DFT results

Ni3Ba2 (P-3m1, no. 164) by DFT (PBE) -> cell volume per atom 28.3 A^3/atom
Al2RuNi (Fm-3m, no. 225) by r2SCAN meta-GGA -> cell volume per atom 12.5 A^3/atom
Ti2Cl (P-3m1) by rev-vdW-DF2 -> cell volume per atom 18.0 A^3/atom
CrVP (P-62m, no. 189) by r2SCAN meta-GGA -> cell volume per atom 11.8 A^3/atom
CsFeCu3As2 (P-3m1) by r2SCAN+rVV10 -> cell volume per atom 19.2 A^3/atom
chalcopyrite silver thioaluminate by DFT (PBE) -> cell volume per atom 21.7 A^3/atom [expt.: volume = 20.80 Å³/atom (diffraction)]
K4TeO5 (I4, no. 79) by r2SCAN+rVV10 -> cell volume per atom 17.3 A^3/atom
BeMgF4 (I-4, no. 82) by HSE06 hybrid DFT -> cell volume per atom 19.4 A^3/atom
Ba4S3Cl2 (R-3m) by r2SCAN meta-GGA -> cell volume per atom 33.2 A^3/atom
Al2BaTe4 (Cccm, no. 66) by DFT (PBE) -> cell volume per atom 36.6 A^3/atom [expt.: Al2BaTe4 (P4/nbm): volume = 34.77 Å³/atom (diffraction)]
MnCa4 (P-3m1, no. 164) by r2SCAN meta-GGA -> cell volume per atom 37.0 A^3/atom
TlAsS2 (P21, no. 4) by r2SCAN+rVV10 -> cell volume per atom 26.4 A^3/atom [expt.: TlAsS2 (P21/c): volume = 25.65 Å³/atom (diffraction)]
Cu2LiO2 (C2/m, no. 12) by r2SCAN meta-GGA -> cell volume per atom 10.0 A^3/atom
ZnY2Ge (P21/m, no. 11) by BEEF-vdW -> cell volume per atom 23.7 A^3/atom
potassium dicyanamide (C2, no. 5) by r2SCAN meta-GGA -> cell volume per atom 18.6 A^3/atom [expt.: KC2N3 (P21/c): volume = 15.18 Å³/atom (diffraction)]
Ni9H (P-3m1) by r2SCAN meta-GGA -> cell volume per atom 9.7 A^3/atom